According to r²SCANh, GdPt [Pnma] has a spin contribution to the Gd magnetic moment of 7.08 μB. According to PBE+D3, C15 GdFe2 [Fd-3m] has a spin contribution to the Gd magnetic moment of 7.25 μB and a spin contribution to the Fe magnetic moment of 1.86 μB. At the PBE0 level, hcp gadolinium metal shows a spin contribution to the Gd magnetic moment of 7.56 μB. Measurements on it find an ordered moment of 6.44 μB (single crystal, for Gd, local 4f moment by spin density integration, below saturation at unstated measurement temperature, excludes conduction electron polarization, polarized neutron diffraction). At the RPBE level, GdPdBi [F-43m, cubic] shows a spin contribution to the Gd magnetic moment of 6.96 μB. According to r²SCAN+D4, Gd211 [Pnma, orthorhombic] has a spin contribution to the Gd magnetic moment of 6.86 μB and a spin contribution to the Cu magnetic moment of 0.62 μB. At the DFT-PBEsol level, GdN [Fm-3m] shows a spin contribution to the Gd magnetic moment of 6.85 μB. Measurements on GdN (Fm-3m) find an ordered moment of 7 μB (film, 79.4 nm, for Gd, SQUID saturation magnetisation). According to r²SCAN with its own U and V, gadolinium iron borate [R32, rhombohedral] (at the r2SCAN+U geometry) has a spin contribution to the Gd magnetic moment of 6.90 μB. According to r²SCAN+rVV10, GdAlO3 perovskite [Pnma] has a spin contribution to the Gd magnetic moment of 6.86 μB. In experiments on it, the ordered moment is 6.1 μB (for Gd, below 0.83 of the Néel temperature, neutron diffraction). At the vdW-DF-cx level, MgZn2-type GdRu₂ shows a spin contribution to the Gd magnetic moment of 6.97 μB and a spin contribution to the Ru magnetic moment of 0.13 μB. At the RPBE level, GdAg₂ [I4/mmm, tetragonal] shows a spin contribution to the Gd magnetic moment of 7.00 μB. According to PBE0, B1 gadolinium arsenide has a spin contribution to the Gd magnetic moment of 7.04 μB. At the DFT (LDA) level, gadolinium dicarbide [I4/mmm, tetragonal] shows a spin contribution to the Gd magnetic moment of 6.78 μB. At the rev-vdW-DF2 level, GdAgGe [P-62m, hexagonal] shows a spin contribution to the Gd magnetic moment of 6.95 μB. At the optB86b-vdW level, GdNi [Cmcm] shows a spin contribution to the Gd magnetic moment of 6.97 μB and a spin contribution to the Ni magnetic moment of 0.03 μB. In experiments on GdNi (Cmcm), the ordered moment is 0.11 μB (orthorhombic CrB type, for Ni, 25 K, Ni L2). According to vdW-DF-cx, Gd(NO₃)(OH)₂ [P2₁, monoclinic] has a spin contribution to the Gd magnetic moment of 6.84 μB. According to HSEsol, gadolinium hexaboride [Pm-3m, cubic] has a spin contribution to the Gd magnetic moment of 7.05 μB. In experiments on it, the ordered moment is 6.9 μB (for Gd, neutron diffraction). At the DFT-PBEsol level, GdPd₃ [Pm-3m, cubic] shows a spin contribution to the Gd magnetic moment of 6.93 μB. According to DFT-HSE06, Ba2GdNbO6 [I4/m] has a spin contribution to the Gd magnetic moment of 6.86 μB. According to vdW-DF-cx, C15 GdRh₂ has a spin contribution to the Gd magnetic moment of 6.97 μB. At the DFT-PBE level, Gd5Si3 [P63/mcm] shows a spin contribution to the Gd magnetic moment of 7.16 μB. According to r²SCAN+D3, CsGdHgSe₃ [Cmcm, orthorhombic] has a spin contribution to the Gd magnetic moment of 6.99 μB. According to revPBE+D3, GdCd4O(BO3)3 [Cm] has a spin contribution to the Gd magnetic moment of 6.78 μB. At the BLYP level, GdScS₃ [Pnma, orthorhombic] shows a spin contribution to the Gd magnetic moment of 6.88 μB. At the optB86b-vdW level, LiGdF4 [I41/a] shows a spin contribution to the Gd magnetic moment of 6.83 μB. At the optB88-vdW level, K₃GdF₆ [P2₁/c, monoclinic] shows a spin contribution to the Gd magnetic moment of 6.79 μB. According to optB88-vdW, GdAl₂ [Fd-3m, cubic] has a spin contribution to the Gd magnetic moment of 7.14 μB. According to revPBE+D3, GdScO3 [Pnma] has a spin contribution to the Gd magnetic moment of 6.78 μB. At the PBE+D3 level, Gd4GaSbS9 [Aea2] shows a spin contribution to the Gd magnetic moment of 6.88 μB. At the vdW-DF2 level, Ba₃Gd₂P₄S₁₆ [Pbcn, orthorhombic] shows a spin contribution to the Gd magnetic moment of 6.88 μB. According to RPBE, BaGd₂ZnO₅ [Pnma, orthorhombic] has a spin contribution to the Gd magnetic moment of 6.82 μB. According to DFT-HSE06, gadolinium gallium garnet [Ia-3d, cubic] has a spin contribution to the Gd magnetic moment of 6.89 μB. At the r²SCAN+D3 level, cubic Laves phase GdIr₂ shows a spin contribution to the Gd magnetic moment of 7.10 μB.